Computed values

When potassium scandium double tungstate in P-3m1, trigonal is calculated with r2SCAN, the theoretical band gap is 4.60 eV.
When MgAl2SiO6 in R3, rhombohedral is calculated with r2SCAN, the theoretical band gap is 6.74 eV.
We ran HSE06 on CuAlI4 in I-4, tetragonal and found that its theoretical band gap is 3.84 eV.
When SrGa4O7 in C2/c is calculated with an optimally tuned hybrid with spin-orbit coupling, the theoretical band gap is 5.59 eV.
We ran HSE06 on Li2CuAlAs2 in P-4m2, tetragonal and found that its theoretical band gap is 1.24 eV.
When selenious anhydride in P212121, orthorhombic is calculated with HSE06, the theoretical band gap is 4.80 eV.
We ran HSE06 on Li2CuNbS4 in P31, trigonal and found that its theoretical band gap is 3.04 eV.
We ran GW (G0W0@r²SCAN) on LaCdAsO in P4/nmm, tetragonal (start: r²SCAN) and found that its theoretical band gap is 2.01 eV.
When B2 lithium auride is calculated with vdW-DF-cx, the theoretical band gap is 0.00 eV.
We ran DD-r²SCANH with spin-orbit coupling on CsInBr3 in Fm-3m and found that its theoretical band gap is 1.52 eV.
We ran r²SCAN+rVV10 on InGaS3 in R3m, rhombohedral and found that its theoretical band gap is 1.85 eV. When InGaS3 (P61) is measured, the band gap is 2.73 eV (imaging spectroscopic ellipsometry).
When ZrNbGe2 in Cmcm, orthorhombic is calculated with r2SCAN, the theoretical band gap is 0.00 eV.
When Hg3Ta2O2F8 in P21/c is calculated with HSE06, the theoretical band gap is 2.84 eV.
When Zr3C in P63/mmc, hexagonal is calculated with PBEsol, the theoretical band gap is 0.00 eV.
When Ba2MgCl6 in Fm-3m, cubic is calculated with HSE06, the theoretical band gap is 5.55 eV.
When LaGaO3 in Imma is calculated with HSE06, the theoretical band gap is 5.20 eV. When LaGaO3 (Pnma) is measured, the band gap is 4.4 eV.
We ran r2SCAN on BiO(HCO2) in Cmme, orthorhombic and found that its theoretical band gap is 2.69 eV.
When PbGaI5 in I-4, tetragonal is calculated with HSE06, the theoretical band gap is 2.43 eV.
We ran r2SCAN on ordered Ga0.75Al0.25S in P21/m, monoclinic and found that its theoretical band gap is 2.00 eV.
When ordered InSe0.5S0.5 in P4/nmm, tetragonal is calculated with HSE06, the theoretical band gap is 0.34 eV.
We ran HSE06 on Sr2BiSbO6 in P21/c, monoclinic and found that its theoretical band gap is 3.22 eV.
When Sr3Au2O6 in Amm2 is calculated with HSE06, the theoretical band gap is 3.40 eV.
We ran DD-r²SCANH with spin-orbit coupling on Rb2Pt3Se4 in Fmmm and found that its theoretical band gap is 2.06 eV.
When K2Pb2O3 in I213, cubic is calculated with HSE06, the theoretical band gap is 2.26 eV.
We ran HSE06 on K2PdS2 in Immm, orthorhombic and found that its theoretical band gap is 2.26 eV.
We ran GW (G0W0@r²SCAN) on KNbO2 in P63/mmc, hexagonal (start: r²SCAN) and found that its theoretical band gap is 1.91 eV.
We ran r2SCAN on P2O3S2 in R3, rhombohedral and found that its theoretical band gap is 4.17 eV.
When CaBiO3 in R3, rhombohedral is calculated with HSE06, the theoretical band gap is 1.76 eV.
We ran HSE06 on samarium oxide chloride in R-3m, rhombohedral (remark: 4f levels left out) and found that its theoretical band gap is 5.55 eV. In the lab, SmOCl (tetragonal layered, DyOCl-type, P4/nmm) shows an optical gap of 4.74 eV (powder, diffuse reflectance spectroscopy).
We ran HSE06 on scacchite (manganous chloride) in R-3m, rhombohedral and found that its theoretical band gap is 5.10 eV.
We ran HSE06 on BaPb3Cl8 in Pm-3m, cubic and found that its theoretical band gap is 4.29 eV.
We ran r2SCAN on LiNbAl2 in I4/mmm, tetragonal and found that its theoretical band gap is 0.00 eV.